DFT results

## K2NiF4-type Sr2RuO4
BLYP results
longitudinal sound velocity: 6.06 km/s
S-wave velocity V_S: 3.33 km/s
Θ_D: 454 K
experimental value: Debye temperature 417 K (polycrystal, calorimetric, low-temperature limit, fit 4-12 K, relaxation calorimetry)

## hexagonal WC (P-6m2)
vdW-DF-cx results
longitudinal sound velocity: 7.11 km/s
S-wave velocity V_S: 4.31 km/s
Θ_D: 648 K
experimental value: longitudinal speed of sound 7.04 km/s (ceramic, hot-pressed, 2.8 wt% W2C, about 1% porosity), transverse speed of sound 3.98 km/s, Debye temperature 621 K (calorimetric, per gram-atom basis, average or preferred value, low-temperature heat capacity)

## AlB2-type TaB2 (P6/mmm, #191)
SCAN results
longitudinal sound velocity: 6.86 km/s
S-wave velocity V_S: 4.00 km/s
Θ_D: 632 K
experimental value: Debye temperature 545 K

## Cu (Fm-3m)
OFR2 results
longitudinal sound velocity: 5.10 km/s
S-wave velocity V_S: 2.52 km/s
Θ_D: 369 K
experimental value: longitudinal speed of sound 4660 m/s (sheet, grade M-1, acoustic wave velocities), transverse speed of sound 2.27 km/s (298 K), Debye temperature 345 K (0 K, from elastic constants)

## Mo
vdW-DF-cx results
longitudinal sound velocity: 6.57 km/s
S-wave velocity V_S: 3.48 km/s
Θ_D: 464 K
experimental value: longitudinal speed of sound 6.29 km/s (293 K), transverse speed of sound 3.35 km/s (polycrystal, 295 K), Debye temperature 450 K (compiled low-temperature limit)

## 1T-NiTe2 (P-3m1, #164)
revPBE results
longitudinal sound velocity: 2.88 km/s
S-wave velocity V_S: 1.53 km/s
Θ_D: 161 K

## intermetallic LaTi2Al20 (Fd-3m, #227)
DFT (r2SCAN) results
longitudinal sound velocity: 7.49 km/s
S-wave velocity V_S: 4.57 km/s
Θ_D: 582 K

## AuCu3-type YbIn3
BEEF-vdW results
longitudinal sound velocity: 2.89 km/s
S-wave velocity V_S: 1.70 km/s
Θ_D: 188 K

## orthorhombic Sb2Se3 (Pnma, #62)
LAK results
longitudinal sound velocity: 2.45 km/s
S-wave velocity V_S: 1.28 km/s
Θ_D: 122 K
experimental value: Debye temperature 240 K (80 K)

## AlB2-type MgB2
LAK results
longitudinal sound velocity: 11.2 km/s
S-wave velocity V_S: 7.02 km/s
Θ_D: 1060 K
experimental value: Debye temperature 965 K (polycrystal, calorimetric)

## europium gold antimonide EuAuSb (P63/mmc, #194)
r²SCAN+rVV10 results
longitudinal sound velocity: 3.21 km/s
S-wave velocity V_S: 1.78 km/s
Θ_D: 196 K

## PbF2 (Fm-3m)
OFR2 results
longitudinal sound velocity: 3.71 km/s
S-wave velocity V_S: 1.71 km/s
Θ_D: 223 K
experimental value: longitudinal speed of sound 3.431 km/s (fluorite, single crystal, 300 K, Hill average of single-crystal constants, ultrasonic pulse), transverse speed of sound 1.717 km/s (fluorite, single crystal, 300 K, Hill average of single-crystal constants, ultrasonic pulse), Debye temperature 221.2 K (fluorite, 300 K, from elastic constants, from room-temperature elastic constants, Hill average, ultrasonic pulse)

## pyrite-type CoSe2
r²SCAN+D4 results
longitudinal sound velocity: 4.91 km/s
S-wave velocity V_S: 2.88 km/s
Θ_D: 372 K
experimental value: Debye temperature 345 K (calorimetric, low-temperature specific heat)

## L10 PtHg
r²SCAN+rVV10 results
longitudinal sound velocity: 3.48 km/s
S-wave velocity V_S: 1.46 km/s
Θ_D: 189 K
experimental value: PtHg (tetragonal, P4/mmm): Debye temperature 206 K (from recoil-free fraction, in two-phase PtHg/Hg2Pt sample, 199Hg Mössbauer spectroscopy)

## Ti2GeC MAX phase
vdW-DF3-opt2 results
longitudinal sound velocity: 7.40 km/s
S-wave velocity V_S: 4.42 km/s
Θ_D: 615 K
experimental value: Debye temperature 728 K (211 MAX phase, from elastic constants)

## RbOs2O6 beta-pyrochlore
RPBE results
longitudinal sound velocity: 5.83 km/s
S-wave velocity V_S: 3.42 km/s
Θ_D: 456 K
experimental value: Debye temperature 186 K (β-pyrochlore)